First-principles data

Ga2AlAs3 in I-4m2, Mg substituting for Al, 1 in 5 | DFT-PBE | lattice parameter a: 4.097 Å | c lattice constant: 17.22 Å | mean distance between the dopant and its 4 nearest neighbours: 2.586 Å | change in average atomic volume: 0.990 %
Heusler Co2MnGa in Fm-3m, Fe substituting for Mn, 1 in 8 | DFT-PBEsol | lattice parameter a: 5.634 Å | mean distance between the dopant and its 8 nearest neighbours: 2.428 Å | change in average atomic volume: 0.015 %
MoAlB MAB phase in Cmcm, Al-site Pb (PbAl), 1 out of 10 | DFT-PBEsol | lattice parameter a: 3.209 Å | b lattice parameter: 14.13 Å | c lattice constant: 3.120 Å | avg. dopant–NN distance: 2.549 Å | change in average atomic volume: 2.652 %
TiMoAl10 in R-3, Al-site Sn (SnAl) (next to 9 Al and 3 Ti), 1 out of 40 | DFT-PBE | lattice parameter a: 5.021 Å | c lattice constant: 26.52 Å | mean distance between the dopant and its 12 nearest neighbours: 2.912 Å | change in average atomic volume: 1.157 %
ordered PbSe0.5Te0.5 in Pm | DFT-PBE | lattice parameter a: 7.845 Å | b lattice parameter: 4.520 Å | c lattice constant: 11.10 Å
MoCoSi in F-43m | DFT-PBE | lattice parameter a: 5.547 Å | calculated density: 7.119 g/cm³ | average nearest-neighbor distance ⟨d_NN⟩: 2.402 Å | average distance d_avg from Mo to the 4 nearest atoms: 2.402 Å
Hf3SSe5 in P3m1 | r2SCAN+D3(BJ) | lattice parameter a: 3.731 Å | c lattice constant: 18.46 Å
BiSb5Te6 in P3m1, Si substituting for Sb (site 3 of 5), 1 in 15 | PBE+D3(BJ) | lattice parameter a: 4.280 Å | c lattice constant: 23.41 Å | mean distance between the dopant and its 6 nearest neighbours: 2.926 Å | change in average atomic volume: -1.445 %
Sb2O2BrI in P4mm | PBE+D3(BJ) | lattice parameter a: 3.847 Å | c lattice constant: 8.656 Å | calculated density: 6.252 g/cm³ | average nearest-neighbor distance ⟨d_NN⟩: 2.581 Å | mean interlayer spacing ⟨d⟩: 8.656 Å
Cu2As in P4/nmm, As-site P (PAs), with 12.5% phosphorus | DFT-PBEsol | lattice parameter a: 3.732 Å | c lattice constant: 5.846 Å | mean distance between the dopant and its 9 nearest neighbours: 2.489 Å | change in average atomic volume: -1.113 %
ordered Mg0.75Zn0.25O in Pm-3m | DFT-PBE | lattice parameter a: 4.273 Å
orthorhombic K5Sr2Sb3 in Fmmm, No. 69, Rb dopant on a K site (12-fold site), 1/15 substitution | DFT-PBE | lattice parameter a: 8.142 Å | b lattice parameter: 8.146 Å | c lattice constant: 25.89 Å | mean distance between the dopant and its 12 nearest neighbours: 3.878 Å | change in average atomic volume: 0.360 %
In4Se3S in P3m1, Br substituting for S, 1 in 4 | PBE+D3(BJ) | lattice parameter a: 4.031 Å | c lattice constant: 16.48 Å | mean distance between the dopant and its 3 nearest neighbours: 2.889 Å | change in average atomic volume: 1.586 %
orthorhombic tridymite (SiO2) in C2221 | DFT-PBE | lattice parameter a: 5.034 Å | b lattice parameter: 8.908 Å | c lattice constant: 8.410 Å | calculated density: 2.116 g/cm³ | average nearest-neighbor distance ⟨d_NN⟩: 1.631 Å | closest atom–atom distance: 1.625 Å [observed: a = 5.034, b = 8.755, c = 8.212 Å (diffraction, on the paper's own axes), density = 2.26 g/cm³ (α-tridymite)]
TiCoCuAl in Pmm2 | DFT (r2SCAN) | lattice parameter a: 2.655 Å | b lattice parameter: 3.859 Å | c lattice constant: 5.060 Å | calculated density: 6.321 g/cm³ | average nearest-neighbor distance ⟨d_NN⟩: 2.406 Å | closest atom–atom distance: 2.352 Å
CdIn3 in P63/mmc | DFT-PBE | lattice parameter a: 6.702 Å | c lattice constant: 5.415 Å | calculated density: 7.203 g/cm³ | average nearest-neighbor distance ⟨d_NN⟩: 3.320 Å | closest atom–atom distance: 3.320 Å
MgCdZnO3 in P3m1 | DFT-PBEsol | lattice parameter a: 3.332 Å | c lattice constant: 16.43 Å
ZrTi3Si8 in Amm2 | DFT (r2SCAN) | lattice parameter a: 7.176 Å | b lattice parameter: 3.574 Å | c lattice constant: 13.89 Å
ZrMoS4 in R3m, Zr-site Hf (HfZr), 1 out of 4 | r2SCAN+D3(BJ) | lattice parameter a: 3.357 Å | c lattice constant: 36.55 Å | mean distance between the dopant and its 6 nearest neighbours: 2.506 Å | change in average atomic volume: -0.226 %
MoNiP in P-62m, Sb substituting for P (3-fold site), 1 in 9 | DFT-PBE | lattice parameter a: 5.921 Å | c lattice constant: 3.792 Å | mean distance between the dopant and its 3 nearest neighbours: 2.410 Å | change in average atomic volume: 3.440 %
LaMn2Ge2 in I4/mmm, In substituting for Ge, 1 in 10 | DFT-PBEsol | lattice parameter a: 4.029 Å | c lattice constant: 11.01 Å | mean distance between the dopant and its 4 nearest neighbours: 2.580 Å | change in average atomic volume: 2.314 %
SnHfSi2O8 in Cmmm | DFT-PBE | lattice parameter a: 6.394 Å | b lattice parameter: 6.543 Å | c lattice constant: 5.944 Å | calculated density: 6.429 g/cm³ | average nearest-neighbor distance ⟨d_NN⟩: 1.863 Å | average distance d_avg from Sn to the 6 nearest atoms: 2.070 Å
Ta2WMo2 in I4mm, Ta-site Pb (PbTa) (next to 4 Mo and 4 W), with 10% lead | DFT-PBEsol | lattice parameter a: 3.196 Å | c lattice constant: 16.06 Å | mean distance between the dopant and its 8 nearest neighbours: 2.849 Å | change in average atomic volume: 1.233 %
CoNiSi4 in I41/amd | DFT-PBEsol | lattice parameter a: 5.351 Å | c lattice constant: 10.66 Å | calculated density: 5.004 g/cm³ | average nearest-neighbor distance ⟨d_NN⟩: 2.307 Å | closest atom–atom distance: 2.304 Å
BaCuZnAs2 in I-4m2 | DFT-PBE | lattice parameter a: 4.167 Å | c lattice constant: 12.77 Å
Cd4HgSSe4 in R3m | DFT-PBEsol | lattice parameter a: 4.280 Å | c lattice constant: 52.36 Å | calculated density: 5.987 g/cm³ | average nearest-neighbor distance ⟨d_NN⟩: 2.606 Å | closest atom–atom distance: 2.532 Å
corundum vanadium sesquioxide in R-3c | DFT-PBEsol | lattice parameter a: 4.775 Å | c lattice constant: 14.23 Å [observed: a = 4.942, c = 14.016 Å (diffraction)]
Zr2NbCN2 in Imm2 | DFT (r2SCAN) | lattice parameter a: 3.231 Å | b lattice parameter: 4.564 Å | c lattice constant: 9.691 Å
hafnium oxide (HfO2), film, in (001) orientation,, thickness: approx. 13 Å | DFT-PBE | lattice parameter a: 4.006 Å | average nearest-neighbor distance ⟨d_NN⟩: 2.067 Å | thickness between the outermost atoms: 11.58 Å
AlSb in Cmc21, under -1% of biaxial strain in the (10-10) plane | DFT-PBE | lattice parameter a: 4.350 Å | b lattice parameter: 7.659 Å | c lattice constant: 7.161 Å
NbSi3C4 in P3m1, C-site N (NC) (site 4 of 4), with 25% nitrogen | DFT-PBEsol | lattice parameter a: 3.076 Å | c lattice constant: 11.37 Å | mean distance between the dopant and its 4 nearest neighbours: 2.124 Å | change in average atomic volume: 3.528 %
indium nitride (InN) in Cmc21, N-site O (ON), 1-in-16 doping, with -2.25% equibiaxial strain parallel to (11-20) | DFT-PBEsol | lattice parameter a: 3.616 Å | b lattice parameter: 5.992 Å | c lattice constant: 5.588 Å | mean distance between the dopant and its 4 nearest neighbours: 2.203 Å | change in average atomic volume: 0.405 %